| crystal | symmetry | case | theory | remark | result | experiment |
|---|---|---|---|---|---|---|
| ScZnAlO<sub>4</sub> | R3m | - | SevenNet-l3i5 (machine-learned potential) | without LO-TO splitting | highest phonon wavenumber at q = 0 (without LO–TO splitting) 676 cm⁻¹ | - |
| CrB-type YGe | - | - | DFT (PBE) | - | V/N 22.9 Å³ per atom | - |
| Pd | Fm-3m | (111) surface, 11.2 Å film | r2SCAN meta-GGA | - | WF 5.25 eV | work function 5.44 eV ((111) face) |
| Hg5SSe4 | R3m | - | Stillinger-Weber (force field) | - | elastic stiffness c44 17.82 GPa; polycrystalline Poisson's ratio ν (Hill average) 0.339; longitudinal wave velocity of the polycrystalline aggregate 3.150 km/s; polycrystalline transverse sound velocity 1.556 km/s; Θ<sub>D</sub> (elastic) 172.3 K | - |
| InBP2 | R3m | - | DFT (PBE) | doubtful | average DOS within approximately ±0.4 eV of the Fermi level 0.085 states/eV per atom | - |
| InTe | P63/mmc | - | DFT (PBE) | - | lattice parameter along the a axis 4.328 Å; c lattice constant 7.672 Å; density ρ 6.468 g cm⁻³; average nearest-neighbor distance 3.150 Å; minimum interatomic distance 3.150 Å | InTe (I4/mcm): density 6.29 g/cm³ (298 K) |
| germanium oxide (GeO<sub>2</sub>) | - | (001)-cut slab, approx. thickness 9 Å, S instead of the outermost O | optB88-vdW | - | WF 4.80 eV | - |
| hafnium metal (Hf) | - | (11-20)-cut slab, ~10 Å thick | DFT (PBE) | - | WF 3.18 eV | - |